Simulation summary

Al2CuLiSe4 [I-42m]
functional: WC
theoretical min. direct gap: 1.317 eV

AlP [P42/mnm], +1% biaxial strain in the (100) plane
functional: RS-DDH
theoretical min. direct gap: 2.436 eV
measured: unstrained AlP (F-43m): smallest direct gap 3.62 eV

BiAgSeS [P3m1], on the lattice of YAgSeS
functional: rMS-RPBEl
theoretical min. direct gap: 0.528 eV

SnSi2 [P3m1], +2.4% biaxial strain in the (0001) plane
functional: hybrid DFT (HSE06)
theoretical min. direct gap: 0.481 eV

GaSb
functional: r2SCAN+rVV10
theoretical min. direct gap: 0.394 eV
measured: band gap 0.75 eV (zincblende, 300 K, direct)

Zr3S2Se4 [P-3m1]
functional: HISS
theoretical min. direct gap: 1.857 eV

MgCuAgSiTe4 [I-4]
functional: hybrid DFT (HSE06)
theoretical min. direct gap: 1.510 eV
reciprocal of the direction-averaged inverse hole effective mass: 0.296 m_e

Na2GeBr4 [Cmmm]
functional: hybrid DFT (HSE06)
theoretical min. direct gap: 3.892 eV

Au2RbAsSe4 [I222], at 1.5 GPa
functional: hybrid DFT (HSE06)
theoretical min. direct gap: 1.279 eV

delafossite AgInO2 [R-3m], +2% uniaxial strain along [11-20]
functional: hybrid DFT (HSE06)
theoretical min. direct gap: 2.592 eV
measured: unstrained AgInO2 (3-layer polytype, R-3m): smallest direct gap 3.0 eV (powder, diffuse reflectance)

Zn2HgCdS4 [P3m1]
functional: hybrid DFT (HSE06)
theoretical min. direct gap: 1.751 eV

SrPdF6 [Fm-3m], +3% biaxial strain in the (001) plane, other dimensions held
functional: HSEsol
theoretical min. direct gap: 4.542 eV
strain-induced change in total energy: 13.79 meV atom⁻¹
half-trace of the in-plane stress tensor (compression negative): 3.399 GPa